First-principles data

- HgMgSeTe [Pmm2, #25]: HSE06 calculated bandgap energy 1.24 eV
- ZnCu2O4 [I4_1/amd, #141]: r2SCAN calculated bandgap energy 0.66 eV
- niobium mononitride [I4_1md, #109]: HSEsol calculated bandgap energy 0.88 eV; vs observed: NbN (phase not stated): band gap = 0 eV (a metal, no gap)
- antifluorite magnesium stannide, sheared by +1.5% between the [001] and [110] axes: PBE+SOC calculated bandgap energy 0.00 eV; vs observed: unstrained Mg2Sn (antifluorite, Fm-3m): band gap = 0.21 eV (298 K)
- γ-gallium(II) selenide: r²SCAN+D4 calculated bandgap energy 1.48 eV; vs observed: band gap = 2.1 eV (Photoluminescence)
- Bi2As2SeTe5, sheet: optB86b-vdW calculated bandgap energy 0.63 eV
- Sn3SiC2 [P3m1, #156], (0001) in-plane biaxial strain of -1.2%: r²SCAN+rVV10 calculated bandgap energy 0.00 eV
- GeSi2N4 [Pm, #6], +1.6% axial strain along [001] at fixed cross-section: HSE06@PBE calculated bandgap energy 5.07 eV